DFT results

Ir (iridium); vdW-DF3-opt2; cell volume per atom: 14.3 Å3/atom [experiment: volume 14.15 Å³/atom (diffraction)]